{"formula": "Ge2 Si2 Ti1 V1", "sg": "No. 22", "xc": "AM05", "DOS within ~0.2 eV of EF [states/eV per atom]": 0.346}
{"formula": "TaNbC2", "sg": "R-3m", "case": "on the lattice of TaMoC2", "xc": "rSCAN", "DOS within ~0.2 eV of EF [states/eV per atom]": 0.306, "average electron speed at the Fermi level [10⁵ m/s]": 8.026}
{"formula": "Au2In", "sg": "Amm2", "xc": "SCAN", "DOS within ~0.2 eV of EF [states/eV per atom]": 0.262}
{"formula": "Ir5 Ni2 Pt1", "sg": "No. 6", "case": "at a pressure of 6 GPa", "xc": "PBE", "DOS within ~0.2 eV of EF [states/eV per atom]": 1.368}
{"formula": "TiWCP", "sg": "P-6m2", "xc": "PBEsol", "DOS within ~0.2 eV of EF [states/eV per atom]": 0.414}
{"formula": "zirconium(IV) telluride", "sg": "No. 164", "xc": "PBE+D3(BJ)", "DOS within ~0.2 eV of EF [states/eV per atom]": 0.337, "average electron speed at the Fermi level [10⁵ m/s]": 5.360, "free-carrier plasma energy averaged over all directions [eV]": 3.168, "ab-plane unscreened plasma frequency [eV]": 3.561, "Drude plasma frequency for light polarized along c [eV]": 2.181, "orientation-averaged ρλ product [10⁻¹⁶ Ω m²]": 28.03}
{"formula": "B1 Ga1 N1 Sb1", "sg": "No. 187", "xc": "LDA", "remark": "doubtful", "DOS within ~0.2 eV of EF [states/eV per atom]": 0.033}
{"formula": "S2 Se2 Sn1 Zr1", "sg": "No. 8", "case": "-1.2% biaxial strain parallel to (100)", "xc": "LDA", "DOS within ~0.2 eV of EF [states/eV per atom]": 0.204, "strain-induced change in total energy [meV atom⁻¹]": 2.370, "mean in-plane stress σ∥ (positive = tensile) [GPa]": -1.477}
{"formula": "As1 B2 N1", "sg": "No. 156", "case": "with the lattice vectors of B2NP", "xc": "LDA", "DOS within ~0.2 eV of EF [states/eV per atom]": 0.077}
{"formula": "Al1 C2 Cr4 Ga1", "sg": "No. 187", "xc": "rSCAN", "DOS within ~0.2 eV of EF [states/eV per atom]": 0.755}
{"formula": "Co2 Ni2 Pd1 Pt3", "sg": "No. 99", "xc": "WC", "DOS within ~0.2 eV of EF [states/eV per atom]": 1.260, "spin polarization P close to the Fermi level [%]": -64.07, "largest on-site spin moment [μ_B]": 1.915}
{"formula": "Ga1 Ge2 Sc1 Te5", "sg": "No. 160", "xc": "rev-vdW-DF2", "DOS within ~0.2 eV of EF [states/eV per atom]": 0.416}
{"formula": "Cl1 F6 Pb1 Rb2", "sg": "No. 225", "case": "with the lattice vectors of Cs2PbClF6", "xc": "PBEsol", "DOS within ~0.2 eV of EF [states/eV per atom]": 0.880}
{"formula": "β′-AgZn", "sg": "No. 221", "xc": "r2SCAN", "DOS within ~0.2 eV of EF [states/eV per atom]": 0.239, "average electron speed at the Fermi level [10⁵ m/s]": 14.68}
{"formula": "rock-salt LaTe", "sg": "Fm-3m", "case": "-1.5% biaxial strain in the (110) plane", "xc": "r2SCAN", "DOS within ~0.2 eV of EF [states/eV per atom]": 0.659, "average electron speed at the Fermi level [10⁵ m/s]": 6.711, "strain-induced change in total energy [meV atom⁻¹]": 4.500, "mean in-plane stress σ∥ (positive = tensile) [GPa]": -1.371}
{"formula": "N1 Ti1 W1", "sg": "No. 8", "case": "-1.5% biaxial strain parallel to (001)", "xc": "PBEsol", "DOS within ~0.2 eV of EF [states/eV per atom]": 0.359, "strain-induced change in total energy [meV atom⁻¹]": 8.451, "mean in-plane stress σ∥ (positive = tensile) [GPa]": -7.602}
{"formula": "Si2GeSn", "sg": "P3m1", "case": "-1.2% biaxial strain in the (10-10) plane", "xc": "PBEsol", "DOS within ~0.2 eV of EF [states/eV per atom]": 0.041}
{"formula": "Ge1 Ti1", "sg": "No. 194", "case": "initially wurtzite", "xc": "PBEsol", "DOS within ~0.2 eV of EF [states/eV per atom]": 0.272, "average electron speed at the Fermi level [10⁵ m/s]": 3.207, "total energy with respect to the P63/mmc structure [meV atom⁻¹]": 0.34}
{"formula": "lanthanum hexaboride", "sg": "No. 221", "xc": "r2SCAN+rVV10", "DOS within ~0.2 eV of EF [states/eV per atom]": 0.122, "modulus of rigidity (Hill average) [GPa]": 139.3, "Young's modulus E in the Hill approximation [GPa]": 332.9, "stiffness matrix element C11 [GPa]": 497.3, "stiffness matrix element C12 [GPa]": 24.43, "stiffness matrix element C44 [GPa]": 96.28, "experiment": "Young's modulus = 402 GPa, C11 = 453 GPa, C12 = 18.2 GPa (single crystal, 300 K, sound velocity), C44 = 84 GPa (single crystal, 200 K, ultrasonic)"}
{"formula": "N5 Ti3 Zr2", "sg": "No. 139", "case": "-1.5% biaxial strain parallel to (001)", "xc": "RPBE", "DOS within ~0.2 eV of EF [states/eV per atom]": 0.422, "strain-induced change in total energy [meV atom⁻¹]": 9.666, "mean in-plane stress σ∥ (positive = tensile) [GPa]": -9.530}
{"formula": "titanium monosilicide", "sg": "No. 65", "case": "uniaxial ε_[001] = -2.4%, ε⊥ = 0", "xc": "PBE", "DOS within ~0.2 eV of EF [states/eV per atom]": 0.600, "uniaxial stress (tension positive) [GPa]": -6.516}
{"formula": "C3 Ge2 Si5", "sg": "No. 160", "case": "sheared by +2.25% between the [0001] and [1-100] axes", "xc": "PW91", "DOS within ~0.2 eV of EF [states/eV per atom]": 0.227}
{"formula": "Co2 Rh1 Ru1", "sg": "No. 65", "case": "+1.6% biaxial strain in (001), no Poisson relaxation", "xc": "PBE", "DOS within ~0.2 eV of EF [states/eV per atom]": 1.385, "average electron speed at the Fermi level [10⁵ m/s]": 3.484, "spin polarization P close to the Fermi level [%]": -6.52, "largest on-site spin moment [μ_B]": 1.038}
{"formula": "Mn3RuGe4", "sg": "R3", "case": "at 4 GPa", "xc": "PBE", "DOS within ~0.2 eV of EF [states/eV per atom]": 0.507, "spin polarization P close to the Fermi level [%]": -28.78, "largest on-site spin moment [μ_B]": 2.377}
{"formula": "Pd", "sg": "Fm-3m", "xc": "PBE", "DOS within ~0.2 eV of EF [states/eV per atom]": 2.243, "average electron speed at the Fermi level [10⁵ m/s]": 2.733, "modulus of rigidity (Hill average) [GPa]": 43.59, "Young's modulus E in the Hill approximation [GPa]": 120.5, "stiffness matrix element C11 [GPa]": 203.2, "stiffness matrix element C12 [GPa]": 154.9, "experiment": "shear modulus = 43 GPa (polycrystal, 298 K, coarse-grained, ultrasonic), Young's modulus = 121 GPa (fcc, 293 K, dynamic), C11 = 227.1 GPa (cubic, single crystal), C12 = 176 GPa (cubic, single crystal, 298 K, adiabatic)"}
{"formula": "In4PAsSb2", "sg": "R3m", "xc": "LDA", "DOS within ~0.2 eV of EF [states/eV per atom]": 0.044}
{"formula": "Nb1 Ta1", "sg": "No. 123", "case": "with the lattice vectors of HfTa", "xc": "PBEsol", "DOS within ~0.2 eV of EF [states/eV per atom]": 1.489, "average electron speed at the Fermi level [10⁵ m/s]": 4.391}
{"formula": "Br2 In1 P2 V1", "sg": "No. 187", "xc": "PBE+D3(BJ)", "DOS within ~0.2 eV of EF [states/eV per atom]": 0.579}
{"formula": "face-centered cubic molybdenum", "xc": "PBEsol", "DOS within ~0.2 eV of EF [states/eV per atom]": 1.224, "average electron speed at the Fermi level [10⁵ m/s]": 5.559, "total energy with respect to the body-centered cubic phase [meV atom⁻¹]": 441.4}
{"formula": "RuRh", "sg": "P2/m", "case": "on the lattice of RuCo", "xc": "LDA", "DOS within ~0.2 eV of EF [states/eV per atom]": 0.815}
{"formula": "Ni1 Pd1", "sg": "No. 166", "xc": "PBEsol", "DOS within ~0.2 eV of EF [states/eV per atom]": 1.588, "average electron speed at the Fermi level [10⁵ m/s]": 2.945, "spin polarization P close to the Fermi level [%]": -76.33, "largest on-site spin moment [μ_B]": 0.804}
{"formula": "monostrontium ruthenate", "sg": "No. 127", "xc": "LDA", "DOS within ~0.2 eV of EF [states/eV per atom]": 0.662, "largest on-site spin moment [μ_B]": 0.978, "experiment": "SrRuO3 (Pnma): ordered moment = 1.4 μB (for Ru, neutron powder diffraction)"}